Y3Co7Ni2 (R-3m) by DFT-r2SCAN (remark: doubtful) → cell volume per atom 14.5 A^3/atom
Pt4Cu3AgPb8 (P-3m1) by MACE-MPA-0 (machine-learned potential) → cell volume per atom 23.2 A^3/atom
TiTa7 (P4/mmm) by DFT-r2SCAN → cell volume per atom 18.0 A^3/atom
C10F8 (P21/c) by r2SCAN+D3(BJ) → cell volume per atom 12.0 A^3/atom [measured: volume = 11.76 Å³/atom (100 K, diffraction)]